Calculated properties

GGA-PBEsol predicts that TiVC2 (R-3m) (remark: doubtful: it includes the strain energy of another functional's geometry) has an enthalpy of formation of -0.72 eV per atom.
PBEsol+D3 gives CSi5 (I-4m2) an electronic DOS in a window of about ±0.2 eV centered on the Fermi energy of 0.057 states/eV per atom.
GGA-PBE gives Ca2WMoO8 (C2) (-2.4% uniaxial strain along [010]) a volume of 14.1 Å^3/atom.
GGA-PBEsol gives MgMn4O8 (R-3m) a magnetic moment per atom of 0.77 μ_B/atom.
r²SCAN predicts that TeMoO6 (I4/m) has a volume of 13.0 Å^3/atom.
GGA-PBEsol predicts that TiN (Fm-3m) (on the lattice of HfN) (remark: without LO-TO splitting) has a maximum zone-center phonon frequency (no LO-TO splitting) of 319 cm^-1.
HSE06 predicts that a two-dimensional (2D) nanosheet of PtS2 (lattice parameters set to PtSe2 values) has an EA of 4.61 eV.
GGA-PBE predicts that a two-dimensional (2D) nanosheet of CuF2 (in-plane εxx = εyy = +2.4%) has a directional harmonic mean hole mass ⟨1/mh*⟩⁻¹ of 1.699 m_e, a maximum atom-resolved spin moment of 0.707 Bohr magnetons, a ΔE vs. the undeformed cell of 2.873 meV/atom and an avg. in-plane σ2D (tension > 0) of 0.886 N/m.
GGA-PBEsol gives CoB (Pnma) (-3.6% [100] uniaxial strain, lateral dimensions fixed) a ΔE vs. the undeformed cell of 15.88 meV/atom and an applied uniaxial stress (σ > 0 for tension) of -18.65 GPa.
r²SCAN predicts that LuFe2O4 (R-3m) (spins alternating (10-10) planes) has a calculated energy band gap of 0.41 eV. Experiment gives LuFe2O4 (R-3m) a band gap of 0.5 eV (optical spectroscopy).
HSE06@PBE predicts that InGaAl2O6 (Cm) (-1.5% biaxial strain in the (010) plane) has a calculated energy band gap of 4.52 eV.
GGA-PBEsol predicts that Mn3Ni3Sn2 (Amm2) has an a-axis length of 4.201 Å, a cell parameter along the b axis of 5.337 Å, a unit-cell edge length c of 9.336 Å, a D_calc of 9.176 g cm⁻³, a nearest-neighbor distance averaged over all atoms of 2.506 Å and a smallest first-neighbour distance of nickel of 2.480 Å.
PET-MAD-S 1.6 (machine-learned potential) gives In5Ga3N8 (Cmm2) a volume of 13.9 Å^3/atom.
PET-OMAD-S+D3(BJ) (machine-learned potential) predicts that MgTe (Fm-3m) (ε_biax = +1% in the (001) plane) has a ΔE vs. the undeformed cell of 1.877 meV/atom and an average in-plane normal stress (+ tensile, − compressive) of 1.182 GPa.
PW91 predicts that YSc2N3 (I4/mmm) (remark: without LO-TO splitting) has a maximum zone-center phonon frequency (no LO-TO splitting) of 577 cm^-1.
PET-OMAD-S (machine-learned potential) predicts that NaAgB2Se4 (I422) (remark: without LO-TO splitting) has a maximum zone-center phonon frequency (no LO-TO splitting) of 676 cm^-1.